Simulation summary

[DFT (PBE)] NaGa4 in No. 139, -1.2% biaxial strain in the (001) plane: computed band gap = 0.00 eV
[DFT (PBE)] Ta2Mo4Fe7 in R-3m: net spin moment = 0.00 μ_B/atom
[GW (G0W0 from PBE)] cubic LaAlO3, -0.75% biaxial strain in the (001) plane: computed smallest direct gap = 4.720 eV; vs lab value: unstrained LaAlO3 (R-3c): band gap 5.6 eV (single crystal, optical measurement)
[DFT (PBEsol)] Ga5N4As in No. 160: electronic DOS in a window of about ±0.2 eV centered on the Fermi energy = 0.176 states/eV per atom
[PBE+D4] Sb2Se2Te in R-3m, +2% biaxial strain in the (0001) plane: min. optical phonon freq. at Γ (imag. as negative) = 59.78 cm^-1
[DFT (r2SCAN)] 3C-AlN, +2% uniaxial strain along [001], other dimensions held: static dielectric constant κ = 8.2; vs lab value: AlN (F-43m): static permittivity 8.07 (film, from the ellipsometric dielectric function)
[rigid-ion Morse (force field)] Mg2ZnO3 in No. 12, -3% biaxial strain in the (001) plane: average volume per atom = 9.0 Å³ per atom
[rVV10] SrCdPF in No. 129: compression modulus = 55 GPa